## Ni-Ag-Cu compound NiAgCu2 (I-4m2, tetragonal), (100) surface, film 3.7 angstroms in thickness
LDA results
vacuum work function: 4.95 eV

## Ta (Im-3m), (110) surface, 9.3 Å film
PBEsol results
vacuum work function: 4.88 eV
observed: work function = 4.8 eV (bcc, (110) face)

## Ta2GaAl (Pmmm), (110) surface, 11.6 Å film
PBE results
remark: doubtful: it includes the strain energy of another functional's geometry
surface energy per unit area: 1.60 J/m^2

## alpha-iron(001) slab, film 11.2 angstroms in thickness
PBE results
remark: doubtful: it includes the strain energy of another functional's geometry
surface energy per unit area: 2.56 J/m^2
observed: Fe (Im-3m): mean surface energy = 2.1 J/m² (generally measured just below the melting point)

## delta1-molybdenum mononitride(11-20) slab, film 4.3 angstroms in thickness
PBE results
vacuum work function: 4.08 eV
observed: MoN (phase not stated): work function = 5.33 eV (capacitor top electrode material)

## half-Heusler niobium iron antimonide, V_Fe^{×} defect, 24 atoms/cell
PBEsol results
remark: doubtful: the moment doesn't fit the electron count, so bands are partly filled on this k-mesh
calculated maximum bandgap in the neighbourhood of the Fermi energy: 0.474 eV
calculated E_gap (HOMO-LUMO): 0.000 eV
observed: undoped NbFeSb (F-43m): band gap = 0.51 eV (at an unstated temperature, from high-temperature transport measurements)

## SnGe3F8 (C2)
PBE results
mean electronic dielectric constant ε_∞: 2.890
mean long-wavelength refractive index: 1.700

## gallium phosphide(110) slab, film 7.8 angstroms in thickness
LAK results
conduction band minimum below the vacuum level: 3.97 eV
observed: electron affinity = 3.45 eV (single crystal, (110) face, cleaved surface, approximate preliminary value, photoemission)

## Sc2AlN3 (scandium aluminum nitride) (Immm, orthorhombic), (001) biaxial strain ε = -1.5% (a {110} plane of the underlying cubic structure)
HSEsol results
calculated maximum bandgap in the neighbourhood of the Fermi energy: 1.381 eV
calculated E_gap (HOMO-LUMO): 1.381 eV

## TiW2SnS8 (C2/m)
LDA results
remark: doubtful: it includes the strain energy of another functional's geometry
E_f: -0.80 eV/atom

## TiSi2O6 (C2, monoclinic), vanadium substitutional on titanium, 1-in-4 replacement
PBEsol0 results
remark: doubtful
calculated maximum bandgap in the neighbourhood of the Fermi energy: 3.625 eV

## Hf2ZrS6 (hafnium zirconium sulfide) (C2/m, monoclinic), ultrathin sheet, N = 2 layers
HSE06@PBE results
calculated E_g (direct): 2.201 eV

## Ga3SbAs2(11-20) slab (P3m1, trigonal), film 6.3 angstroms in thickness
PBE results
conduction band minimum below the vacuum level: 4.58 eV

## Nb3S4 (niobium sulfide) (P6_3/m, hexagonal), (0001) surface, film 6.7 angstroms in thickness
PBEsol results
D(E) averaged from about 0.2 eV below to about 0.2 eV above E_F: 0.532 states/eV per atom

## Ag3Sb (silver antimonide) (Pmm2, orthorhombic)
r²SCAN results
D(E) averaged from about 0.4 eV below to about 0.4 eV above E_F: 0.287 states/eV per atom

## wolframite-type magnesium tungstate(010) slab, film 5.8 angstroms in thickness
PBE results
surface energy per unit area: 0.43 J/m^2

## ZrTi3VN5 (zirconium titanium vanadium nitride) (I4mm, tetragonal)
PBE results
E_f: -1.51 eV/atom

## CaMnSi (calcium manganese silicide) (P4/nmm, tetragonal), (100) surface, film 7.9 angstroms in thickness
LDA results
vacuum work function: 3.44 eV

## marcasite-type iron diselenide(100) slab, film 11.7 angstroms in thickness
LDA results
remark: doubtful
average nearest-neighbour interatomic distance: 2.258 Å
z_max − z_min of the slab's atomic positions: 11.51 Å
minimum interatomic distance: 2.189 Å

## Pt3Ge (platinum germanide) (C2/m, monoclinic), (010) surface, film 7.8 angstroms in thickness
PBEsol results
D(E) averaged from about 0.2 eV below to about 0.2 eV above E_F: 0.678 states/eV per atom

## carbon (Fd-3m, cubic)
LDA results
V/N: 5.5 Å³ per atom
observed: volume = 5.67 Å³/atom (283 K, diffraction)

## 3R-NbS2 (R3m), sheet, 2 layers
LDA results
vacuum work function: 6.40 eV

## diaspore-type HGaO2(010) slab, film 4.5 angstroms in thickness
HSE06@PBE results
IP: 9.86 eV

## cotunnite-type strontium hydride
PBEsol results
V/N: 14.2 Å³ per atom
observed: volume = 14.93 Å³/atom (293 K, diffraction)

## yttrium monochloride (R-3m, rhombohedral)
PBE+D3(BJ) results
D(E) averaged from about 0.2 eV below to about 0.2 eV above E_F: 1.607 states/eV per atom
⟨v_F⟩: 0.871 10⁵ m/s

## CsRb3Cl2Br2 (I4/mmm, tetragonal)
PBE+D3 results
bulk elastic modulus: 12 GPa

## sodium bismuth sulfide(11-20) slab (R-3m, rhombohedral), film 8.0 angstroms in thickness
r²SCAN results
remark: doubtful: it includes the strain energy of another functional's geometry
surface energy per unit area: 0.43 J/m^2

## platinum ditelluride(11-20) slab (P-3m1, trigonal), film 8.1 angstroms in thickness
PBE results
D(E) averaged from about 0.2 eV below to about 0.2 eV above E_F: 0.629 states/eV per atom

## Hf-Al compound HfAl (P4/mmm, tetragonal), Nb_Hf defect, 12.5% Nb substitution
r²SCAN results
D(E) averaged from about 0.4 eV below to about 0.4 eV above E_F: 0.600 states/eV per atom

## GeCSi10 (Cm)
r²SCAN results
remark: doubtful: the cell and its end members may not have kept one structure
mixing energy relative to GeSi5 and CSi5 in the C2/m structure: -79.81 meV/atom

## Pd-In compound Pd2In3 (P-3m1, trigonal)
PBE results
remark: doubtful
D(E) averaged from about 0.4 eV below to about 0.4 eV above E_F: 0.343 states/eV per atom

## Pb2Si3C5(100) slab (C2, monoclinic), film 7.5 angstroms in thickness
HSE06@PBE results
calculated energy band gap: 0.62 eV